First-principles data

MACE-MPA-0+D3(BJ) (machine-learned potential) predicts that Mg<sub>4</sub>ZrSnO<sub>8</sub> (P2/m) (+1.5% biaxial strain in the (001) plane) has a volume per atom of 11.7 Å³ per atom.
DFT (PBE) gives GaAlO<sub>3</sub> (R32) (at 5 GPa) a volume per atom of 9.2 Å³ per atom.
rev-vdW-DF2 predicts that SnC (P63/mmc) has a volume per atom of 20.7 Å³ per atom.
DFT (PBEsol) gives PbGe<sub>3</sub> (P-6m2) a volume per atom of 27.0 Å³ per atom.
MACE-MPA-0 (machine-learned potential) gives MoZrCrN<sub>3</sub> (P3m1) (remark: not the ground state) a volume per atom of 10.4 Å³ per atom.
rev-vdW-DF2 gives V2WMoTe8 (P3m1) (-0.5% biaxial strain in the (0001) plane) a volume per atom of 25.1 Å³ per atom.
WC gives CaHfO<sub>2</sub>Se (Amm2) (at 10 GPa) a volume per atom of 16.3 Å³ per atom.
SevenNet-0 (machine-learned potential) gives FePdB2 (Amm2) (remark: doubtful: it relaxed to a cell whose proportions differ from the given one's by over 8%) a volume per atom of 9.3 Å³ per atom.
DFT (PBE) predicts that 4H-SrMnO<sub>3</sub> (remark: not the ground state) has a volume per atom of 12.1 Å³ per atom. In the lab, it shows a volume of 11.64 Å³/atom (diffraction).
DFT (PBE) gives MnFe<sub>6</sub>Pd (P4/mmm) a volume per atom of 12.4 Å³ per atom.
PET-OMat-S (machine-learned potential) predicts that RbYCr<sub>2</sub>O<sub>6</sub> (P4/mmm) has a volume per atom of 11.6 Å³ per atom.
DFT (PBEsol) predicts that hexagonal-diamond Ge (P6<sub>3</sub>/mmc) has a volume per atom of 23.0 Å³ per atom. Experimentally, Ge (Fd-3m) has a volume of 22.63 Å³/atom (298 K, diffraction).
GFN1-xTB (tight binding) gives SnSi5C6 (C2) (+0.8% biaxial strain in the (100) plane) a volume per atom of 11.7 Å³ per atom.
rev-vdW-DF2 gives Mg<sub>3</sub>GeO<sub>4</sub> (Cm) (at 3 GPa) a volume per atom of 10.6 Å³ per atom.
DFT (PBE) predicts that MgCuPCl (Pmm2) (+1.5% uniaxial strain along [100]) has a volume per atom of 23.1 Å³ per atom.
DFT (LDA) predicts that SbNbO<sub>4</sub> (Cmmm) has a volume per atom of 13.0 Å³ per atom. When SbNbO4 (Pna21) is measured, the volume is 13.47 Å³/atom (diffraction).